{"formula": "Zn₄RbSbP₂", "sg": "No. 166", "xc": "DFT (r2SCAN)", "average volume per atom [A^3/atom]": 22.8}
{"formula": "MgIBr", "sg": "No. 156", "case": "temperature: 300, carriers: holes, doping: 19", "xc": "r2SCAN's bands with HSE06's correction to the gap (with spin-orbit coupling)", "calculated SOC-corrected band gap [eV]": 3.89}
{"formula": "PbIrRbH₆", "sg": "No. 216", "xc": "DFT (r2SCAN)", "density [g/cm3]": 6.68, "E_compound − E_competing phases [meV per atom]": 32, "cohesion energy [eV atom⁻¹]": 2.91}
{"formula": "LiMgPtSb", "sg": "F-43m", "xc": "phonons alone in r2SCAN, at 300 K", "mean free path of conduction electrons at 300 K with the r2SCAN meta-GGA [nm]": 15.3}
{"formula": "Sb₂S₃", "sg": "No. 11", "xc": "DFT (r2SCAN)", "magnetization M [Bohr magnetons per atom]": 0.00}
{"formula": "GaCuSi₂As₄", "sg": "No. 121", "xc": "a calculation of effective masses (r2SCAN on HSE06's structure, without spin-orbit coupling)", "energy separation between the VBM and the opposite-spin valence band edge [eV]": 0.00, "r2SCAN mean effective mass m* of the heavier carrier type [m₀]": 0.30}
{"formula": "InCdLa", "sg": "No. 189", "xc": "DFT (r2SCAN)", "density [g/cm3]": 7.25, "E_compound − E_competing phases [meV per atom]": 51, "cohesion energy [eV atom⁻¹]": 3.04, "N(EF) [per eV per atom]": 0.15}
{"formula": "VP", "sg": "No. 187", "xc": "DFT (r2SCAN)", "average volume per atom [A^3/atom]": 13.2, "experiment": "VP (P63/mmc): volume = 13.62 Å³/atom (diffraction)"}
{"formula": "GaLiH₄", "sg": "No. 13", "xc": "r2SCAN+rVV10", "scattering efficiency S of the strongest band at Raman shifts from 1500 to 3000 cm⁻¹ [10⁻⁹ per cm and steradian]": 911.4}
{"formula": "ZnLuF₅", "sg": "No. 8", "xc": "DFT (r2SCAN)", "average volume per atom [A^3/atom]": 13.6}
{"formula": "Ca2BiVO6", "sg": "Cmc21", "xc": "DFT (r2SCAN)", "density [g/cm3]": 4.93, "cohesion energy [eV atom⁻¹]": 5.52}
{"formula": "Ba₂NI", "sg": "No. 166", "xc": "hybrid DFT (HSE06)", "calculated band gap [eV]": 1.92}
{"formula": "AlCH", "sg": "No. 129", "xc": "hybrid DFT (HSE06)", "calculated min. direct gap [eV]": 1.77}
{"formula": "W₂B₂Se₅S", "sg": "No. 156", "case": "carriers: holes", "xc": "a thermal average over PBEsol's bands (fitted to HSE06's, with spin-orbit coupling)", "HSE06 hole conductivity mass m*_cond [m₀]": 0.589}
{"formula": "HgAg₂SI₂", "sg": "No. 36", "xc": "r2SCAN+rVV10", "electron effective mass [m₀]": 0.28}
{"formula": "TiNa₂Cs₂Se₄", "sg": "No. 132", "xc": "r2SCAN+rVV10", "density [g/cm3]": 3.63, "E_compound − E_competing phases [meV per atom]": 10, "cohesion energy [eV atom⁻¹]": 3.59}